First-principles data

| Crystal | Space group | System | Theory | Remark | Result | measured |
|---|---|---|---|---|---|---|
| rhombohedral SnGe3 | No. 160 | (11-20) slab, d_slab = 4.2 Å, hydrogen termination | r²SCAN+D3(BJ)-ATM | - | electron affinity 3.29 eV | - |
| orthorhombic Hg3SnS4 | No. 65 | - | GGA-PBEsol | - | density 8.470 g/cm³; mean distance to the nearest neighbour 2.735 Å; lattice constant a 7.766 Å; lattice constant b 11.00 Å; lattice constant c 3.897 Å; mean distance from Hg to its 6 nearest neighbours 2.760 Å | - |
| tetragonal CuSnO2 | No. 99 | isolated sheet, 1-layer-thick film | r²SCAN+D3(BJ) | - | cleavage energy 0.32 J/m² | - |
| tetragonal aluminum antimonide (AlSb) | No. 119 | (1 0 0) slab, film thickness 5.5 Å | PW91 | doubtful: it includes the strain energy of another functional's geometry | surface energy 0.21 J/m² | - |
| monoclinic Ta2W2Ge3Si5 | No. 6 | neutral Ge_Si (site 4 of 5), 24-atom supercell | r²SCAN | - | mean outward shift of the defect site's first shell of neighbours 0.022 Å; largest shift of a host atom 0.030 Å | - |
| trigonal NdMn6Si3Ge3 | No. 156 | - | MACE-MPA-0 (machine-learned potential) | - | transverse speed of sound in a polycrystal 3.440 km/s; elastic Debye temperature 466.6 K | - |
| wurtzite AlN | P63mc | (11-20) surface, 9.3 Å film | r²SCAN | - | ionization potential 6.08 eV | AlN (P63mc): ionisation energy 9.5 eV (air-exposed epitaxial film, unchanged after sputter and anneal, synchrotron ARUPS) |
| trigonal Ga3Al3N5P | No. 156 | neutral N_i, 36-atom supercell | r²SCAN | - | largest shift of a host atom 0.936 Å | - |
| H4SnN2F2 | C2/m | sheet, 1 layer | r²SCAN | doubtful | hole mass (harmonic mean over directions) 0.844 m_e | - |
| trigonal CuAlNCl | No. 156 | (11-20) slab, film thickness 6.5 Å | GGA-PBE | - | electron affinity 3.78 eV | - |
| orthorhombic magnesium germanium phosphide (MgGeP2) | No. 33 | (0 1 0) slab, film thickness 4.1 Å | PET-MAD-S 1.6 (machine-learned potential) | - | surface energy 0.65 J/m² | - |
| monoclinic Mg2Zn2SSeTe2 | No. 6 | - | AM05 | - | energy of mixing from Mg4SSeTe2 and Zn4SSeTe2 in the Pm structure 22.18 meV/atom | - |
| cubic perovskite barium titanate | - | - | PET-OMAD-S (machine-learned potential) | - | shear modulus (Hill average) 110.2 GPa; Young's modulus (Hill average) 272.1 GPa; elastic constant C11 295.9 GPa; elastic constant C12 108.0 GPa; elastic constant C44 122.6 GPa; Poisson's ratio (Hill average) 0.234 | Young's modulus 120 GPa (cubic, ceramic, above Tc), C11 214 GPa (cubic), C12 140 GPa (cubic), C44 108 GPa (cubic, single crystal, paraelectric phase); BaTiO3 (P4mm): shear modulus 37 GPa (298 K); BaTiO3 (tetragonal, P4mm): Poisson's ratio 0.332 (polycrystal, 293 K) |
| Mo2NbReS8 | - | isolated sheet | PW91 | doubtful: it includes the strain energy of another functional's geometry | energy of mixing from MoReS4 and MoNbS4 as such sheets -122.3 meV/atom | - |
| rhombohedral nickel(III) oxide (Ni2O3) | No. 167 | - | SevenNet-0 (machine-learned potential) | - | elastic constant C44 22.92 GPa; Poisson's ratio (Hill average) 0.400; longitudinal speed of sound in a polycrystal 5.433 km/s; transverse speed of sound in a polycrystal 2.219 km/s; elastic Debye temperature 352.6 K | - |
| hexagonal LiAg3 | No. 194 | - | GGA-PBE | - | density of states within about 0.4 eV of the Fermi level 0.301 states/eV per atom | - |
| CaLi2 | - | (10-10) film, about 11 Å thick, with Ba for the outermost Ca | HSE | doubtful: this k-mesh is coarse for a metal | work function 2.26 eV | - |
| monoclinic Sc2TiSiO7 | No. 8 | - | rigid-ion Morse (force field) | - | lowest optical phonon at the zone centre (negative if imaginary) 32.49 cm⁻¹ | - |
| trigonal Ga2AlAs3 | No. 156 | neutral Va_Al, 24-atom supercell, elemental reference states | RPBE+D3 | doubtful: it includes the strain energy of another functional's geometry | formation energy 3.59 eV | - |
| Fe6Al2C | P4/mmm | Co substituting for Fe (14-fold site), 1 in 24 | GGA-PBEsol | - | substitution energy -0.16 eV | - |
| hexagonal zirconium trichloride (ZrCl3) | No. 193 | - | r²SCAN+D3(BJ) | - | lattice constant a 6.341 Å; lattice constant c 6.015 Å | a = 6.384, c = 6.134 Å (powder, Guinier X-ray diffraction) |
| Ga3Al3NP5 | Cm | neutral Al-on-Ga antisite (next to 2 N and 2 P), 36-atom cell, from the pure elements | GGA-PBE | - | formation energy -0.92 eV | - |
| VSe2 | - | Nb substituting for V in a sheet, under +1.5% of biaxial strain in its plane, 14.3% Nb | GGA-PBEsol | not the ground state | density of states within about 0.4 eV of the Fermi level 0.593 states/eV per atom; spin polarisation near the Fermi level -1.53 % | - |
| rock-salt InN | Fm-3m | - | GGA-PBE | - | density of states within about 0.4 eV of the Fermi level 0.024 states/eV per atom | - |
| monoclinic Mg2GeSnN4 | No. 7 | - | MACE-MPA-0 (machine-learned potential) | - | formation energy -0.51 eV per atom | - |
| Ba3NAs | Pm-3m | - | r²SCAN | - | lattice constant a 5.412 Å; density 5.247 g/cm³; mean distance to the nearest neighbour 2.930 Å; mean distance from As to its 12 nearest neighbours 3.827 Å | - |
| SnPtTeSSe2 | - | neutral Va_Te in a sheet, 36-atom supercell | GGA-PBE | doubtful | electron affinity 4.57 eV | - |
| In2AlGaSe2Te2 | - | isolated sheet | PBE0@PBE | doubtful | electron affinity 3.99 eV | - |
| hexagonal HfWN2 | No. 187 | (11-20) slab, film thickness 4.4 Å | SevenNet-l3i5 (machine-learned potential) | - | surface energy 1.39 J/m² | - |
| trigonal GaAlN2 | No. 156 | neutral Al_Ga (site 1 of 2), 32-atom supercell, elemental reference states | DFT-LDA | doubtful: it includes the strain energy of another functional's geometry | formation energy -1.78 eV | - |
| cotunnite HfO2 | Pnma | (001) surface, 9.8 Å film | GGA-PBE | - | electron affinity 3.86 eV | HfO2 (phase not stated): electron affinity 2.7 eV |
| tetragonal RuRhAl2 | No. 123 | - | rSCAN | doubtful | density of states within about 0.4 eV of the Fermi level 0.357 states/eV per atom | - |